DFT results

In<sub>3</sub>GaTe<sub>10</sub> (indium gallium telluride) (Cm) by HSE06+D3 => volumetric mass density 5.752 g/cm³, mean nearest-neighbour distance 2.758 Å, lattice parameter a 16.67 Å, lattice constant b 4.263 Å, cell parameter along the c axis 13.74 Å, conventional-cell β 90.81 deg
LaWN2 (C2/m) by r²SCAN => volumetric mass density 10.09 g/cm³, mean nearest-neighbour distance 2.184 Å, average distance from W to its 4 nearest neighbors 2.017 Å
C40 TaGe2 (P6422) by r²SCAN => volumetric mass density 11.26 g/cm³, mean nearest-neighbour distance 2.659 Å, lattice parameter a 4.971 Å, cell parameter along the c axis 6.742 Å, average distance from Ge to its 14 nearest neighbors 2.948 Å [expt.: density = 11.392 g/cm³ (CrSi2 type, X-ray density), a = 4.95, c = 6.74 Å (hexagonal)]
Cs2KMoBr4Cl2 (I4/mmm) by HSE06 => volumetric mass density 3.633 g/cm³, mean nearest-neighbour distance 2.870 Å, lattice parameter a 8.142 Å, cell parameter along the c axis 10.91 Å, mean nearest-neighbor distance d<sub>NN</sub>(Br) 2.603 Å, mean nearest-neighbor distance d<sub>NN</sub>(Cl) 2.440 Å
Mn<sub>2</sub>FeNiGe<sub>2</sub> (manganese iron nickel germanide) (Amm2) by PBEsol => volumetric mass density 8.667 g/cm³, mean nearest-neighbour distance 2.371 Å, average distance from Fe to its 11 nearest neighbors 2.528 Å, average distance from Ni to its 11 nearest neighbors 2.543 Å
VWO<sub>5</sub> (vanadium tungsten oxide) (C2/c) by r²SCAN => volumetric mass density 5.273 g/cm³, mean nearest-neighbour distance 1.774 Å, lattice parameter a 7.624 Å, lattice constant b 7.946 Å, cell parameter along the c axis 7.407 Å, conventional-cell β 117.9 deg
Hf-Al-Ga compound Hf<sub>2</sub>Al<sub>5</sub>Ga (C222) by r²SCAN => volumetric mass density 6.904 g/cm³, mean nearest-neighbour distance 2.760 Å, lattice parameter a 5.534 Å, lattice constant b 8.835 Å, cell parameter along the c axis 5.526 Å, average distance from Ga to its 12 nearest neighbors 2.889 Å
Y<sub>2</sub>In<sub>2</sub>SeS<sub>5</sub> (Cm) by HSE06+D3 => volumetric mass density 4.116 g/cm³, mean nearest-neighbour distance 2.530 Å, lattice parameter a 19.91 Å, lattice constant b 4.018 Å, cell parameter along the c axis 6.963 Å, conventional-cell β 110.5 deg
Cs4Li3AgTi2Te8 (C2) by PBEsol => volumetric mass density 4.663 g/cm³, mean nearest-neighbour distance 2.912 Å, lattice parameter a 13.02 Å, lattice constant b 13.21 Å, cell parameter along the c axis 8.044 Å, conventional-cell β 113.9 deg
Mg<sub>2</sub>Ge<sub>2</sub>PSbAs<sub>2</sub> (C2) by HSE06 => volumetric mass density 4.061 g/cm³, mean nearest-neighbour distance 2.448 Å, lattice parameter a 12.58 Å, lattice constant b 6.009 Å, cell parameter along the c axis 6.038 Å, conventional-cell β 117.2 deg
Cd<sub>2</sub>HgTe<sub>3</sub> (cadmium mercury telluride) (Cmc2<sub>1</sub>) by r²SCAN => volumetric mass density 6.320 g/cm³, mean nearest-neighbour distance 2.840 Å, lattice parameter a 13.90 Å, lattice constant b 8.027 Å, cell parameter along the c axis 7.610 Å, average distance from Hg to its 4 nearest neighbors 2.849 Å
Ta3Te4 (P63/m) by r²SCAN => volumetric mass density 9.534 g/cm³, mean nearest-neighbour distance 2.811 Å, lattice parameter a 10.79 Å, cell parameter along the c axis 3.637 Å, average distance from Ta to its 8 nearest neighbors 2.881 Å
Cu4Hg2Ge2Te7S (P1) by r²SCAN => volumetric mass density 6.507 g/cm³, mean nearest-neighbour distance 2.520 Å, lattice parameter a 7.017 Å, lattice constant b 7.297 Å, cell parameter along the c axis 8.603 Å, average distance from S to its 4 nearest neighbors 2.423 Å
CeSnS<sub>4</sub> (cerium tin sulfide) (P4/mmm) by r²SCAN => volumetric mass density 4.663 g/cm³, mean nearest-neighbour distance 2.813 Å, average distance from Ce to its 8 nearest neighbors 2.829 Å, average distance from Sn to its 8 nearest neighbors 2.810 Å
LaY<sub>3</sub>Po<sub>4</sub> (Pm-3m) by r²SCAN => volumetric mass density 7.776 g/cm³, mean nearest-neighbour distance 3.212 Å, lattice parameter a 6.424 Å, average distance from La to its 6 nearest neighbors 3.212 Å, average distance from Y to its 6 nearest neighbors 3.212 Å
In<sub>6</sub>Ga<sub>2</sub>Te<sub>3</sub>Se<sub>3</sub>S<sub>2</sub> (Cm) by rev-vdW-DF2 => volumetric mass density 5.202 g/cm³, mean nearest-neighbour distance 2.637 Å, lattice parameter a 33.91 Å, lattice constant b 4.075 Å, cell parameter along the c axis 7.012 Å, conventional-cell β 94.96 deg
Sc<sub>4</sub>TeS (Imma) by PBEsol => volumetric mass density 4.224 g/cm³, mean nearest-neighbour distance 2.708 Å, lattice parameter a 5.383 Å, lattice constant b 5.449 Å, cell parameter along the c axis 18.20 Å, average distance from S to its 6 nearest neighbors 2.737 Å
weberite-type calcium pyroantimonate by HSE06 => volumetric mass density 5.160 g/cm³, mean nearest-neighbour distance 2.031 Å, lattice parameter a 7.313 Å, lattice constant b 10.23 Å, cell parameter along the c axis 7.491 Å, average distance from Sb to its 6 nearest neighbors 1.975 Å [expt.: a = 7.304, b = 10.225, c = 7.461 Å (298 K, powder X-ray diffraction, on the paper's own axes)]
Ni7PtAl4 (Pm) by r²SCAN => volumetric mass density 8.444 g/cm³, mean nearest-neighbour distance 2.409 Å, lattice parameter a 5.025 Å, lattice constant b 3.778 Å, cell parameter along the c axis 7.395 Å, conventional-cell β 90.65 deg
Na<sub>4</sub>Lu<sub>4</sub>Se<sub>5</sub>S<sub>3</sub> (Cm) by HSE06 => volumetric mass density 5.598 g/cm³, mean nearest-neighbour distance 2.800 Å, lattice parameter a 13.86 Å, lattice constant b 8.005 Å, cell parameter along the c axis 8.271 Å, conventional-cell β 124.0 deg
Ti12FeCo3 (C2/m) by r²SCAN => volumetric mass density 5.654 g/cm³, mean nearest-neighbour distance 2.535 Å, lattice parameter a 10.17 Å, lattice constant b 8.834 Å, cell parameter along the c axis 5.347 Å, conventional-cell β 99.40 deg
AlGaSiO<sub>5</sub> (Cmc2<sub>1</sub>) by r²SCAN => volumetric mass density 4.424 g/cm³, mean nearest-neighbour distance 1.788 Å, lattice parameter a 3.507 Å, lattice constant b 9.470 Å, cell parameter along the c axis 9.258 Å, average distance from Al to its 6 nearest neighbors 1.957 Å
Mn2FePd3Ni3 (R32) by r²SCAN (remark: not the ground state) => volumetric mass density 9.278 g/cm³, mean nearest-neighbour distance 2.457 Å, lattice parameter a 7.220 Å, cell parameter along the c axis 7.862 Å, average distance from Fe to its 11 nearest neighbors 2.605 Å, average distance from Mn to its 11 nearest neighbors 2.640 Å
BeZnSe2 (Pmc21) by PBEsol => volumetric mass density 4.938 g/cm³, mean nearest-neighbour distance 2.280 Å, lattice parameter a 3.782 Å, lattice constant b 6.603 Å, cell parameter along the c axis 6.257 Å, average distance from Se to its 4 nearest neighbors 2.335 Å
La2Zn2SiGe (C2221) by PBEsol => volumetric mass density 6.431 g/cm³, mean nearest-neighbour distance 2.685 Å, lattice parameter a 6.014 Å, lattice constant b 14.54 Å, cell parameter along the c axis 6.014 Å, average distance from Si to its 3 nearest neighbors 2.418 Å
NaAg<sub>2</sub>Tl<sub>3</sub>S<sub>6</sub> (sodium silver thallium sulfide) (C2/m) by PBEsol => volumetric mass density 7.052 g/cm³, mean nearest-neighbour distance 2.639 Å, lattice parameter a 6.744 Å, lattice constant b 11.53 Å, cell parameter along the c axis 6.688 Å, conventional-cell β 109.0 deg
Ti-Zn-Sn compound Ti<sub>12</sub>ZnSn<sub>3</sub> (Im-3m) by r²SCAN => volumetric mass density 5.925 g/cm³, mean nearest-neighbour distance 2.881 Å, lattice parameter a 8.234 Å, average distance from Sn to its 12 nearest neighbors 2.924 Å, average distance from Zn to its 12 nearest neighbors 2.874 Å
Hf<sub>9</sub>Ta<sub>2</sub>NbO<sub>3</sub> (hafnium tantalum niobium oxide) (P-3m1) by r²SCAN => volumetric mass density 13.45 g/cm³, mean nearest-neighbour distance 2.396 Å, lattice parameter a 6.260 Å, cell parameter along the c axis 7.672 Å, average distance from Nb to its 12 nearest neighbors 3.135 Å, average distance from Ta to its 12 nearest neighbors 3.129 Å
Nb6InGa (Pm-3) by r²SCAN => volumetric mass density 8.599 g/cm³, mean nearest-neighbour distance 2.631 Å, lattice parameter a 5.233 Å, average distance from In to its 12 nearest neighbors 2.944 Å, average distance from Ga to its 12 nearest neighbors 2.907 Å
Hf<sub>10</sub>ZrTiSn<sub>4</sub>Ge<sub>2</sub> (Imm2) by r²SCAN => volumetric mass density 11.25 g/cm³, mean nearest-neighbour distance 2.804 Å, lattice parameter a 7.595 Å, lattice constant b 13.08 Å, cell parameter along the c axis 7.561 Å, average distance from Zr to its 12 nearest neighbors 3.095 Å
YURh4B4C2 (Cmmm) by PBEsol => volumetric mass density 9.341 g/cm³, mean nearest-neighbour distance 1.908 Å, lattice parameter a 5.293 Å, lattice constant b 10.22 Å, cell parameter along the c axis 5.294 Å, average distance from U to its 4 nearest neighbors 2.647 Å
Ta3V3FeIr (R3) by r²SCAN => volumetric mass density 13.26 g/cm³, mean nearest-neighbour distance 2.499 Å, lattice parameter a 6.930 Å, cell parameter along the c axis 8.528 Å, average distance from V to its 14 nearest neighbors 2.848 Å, average distance from Ta to its 14 nearest neighbors 2.856 Å